Cs2HgCl4 (cesium tetrachloromercurate) (Pnma) by r2SCANh → computed band gap 4.22 eV
tetragonal magnesium hydride by B3LYP → computed band gap 5.60 eV
defect chalcopyrite mercury indium selenide by DFT-r2SCAN → computed band gap 1.03 eV [measured: band gap = 1.58 eV (experimental column of Table 2)]
orthorhombic antimony selenide, geometry: r2SCAN-rVV10 by QSGW → computed band gap 1.61 eV [measured: band gap = 1.2 eV (orthorhombic)]